DFT results

PBEsol gives TaRuSb (space group F-43m) (+3.6% uniaxial strain along [001]) a volume of 19.4 Å³/atom.

r2SCAN-L predicts that GaAlAs₂ (space group P2₁/m) has a volume of 23.5 Å³/atom.

PET-OMat-S+D3(BJ) (machine-learned potential) predicts that ZrTiS₆ (space group Pm) has a volume of 18.9 Å³/atom.

optPBE-vdW predicts that Zn₆ZrO₈ (space group Fm3̄m) has a volume of 11.3 Å³/atom.

HSE06 predicts that BaSc₂O₂ (space group I4/mmm) has a volume of 24.5 Å³/atom.

r2SCAN predicts that B₅N₄P (space group I4̄) has a volume of 7.0 Å³/atom.

B1WC gives La₂ZnTiO₆ (space group R3̄) a volume of 12.0 Å³/atom. As measured, La2ZnTiO6 (P21/c) has a volume of 12.33 Å³/atom (diffraction).

LDA predicts that Sn₃InO (space group Pm3̄m) (under biaxial strain of +1% in the (001) plane) has a volume of 22.2 Å³/atom.

SevenNet-l3i5 (machine-learned potential) predicts that La₂Y₂Pt₂O (space group I4/mmm) has a volume of 23.8 Å³/atom.

MACE-MPA-0 (machine-learned potential) predicts that MgZn₃O₄ (space group Cmcm) has a volume of 12.9 Å³/atom.

r2SCAN gives Hf₃Zr₃As₃P₂N (space group Cm) a volume of 18.0 Å³/atom.

PBEsol predicts that Ca₂ZnHgAs₂ (space group Cm) has a volume of 23.5 Å³/atom.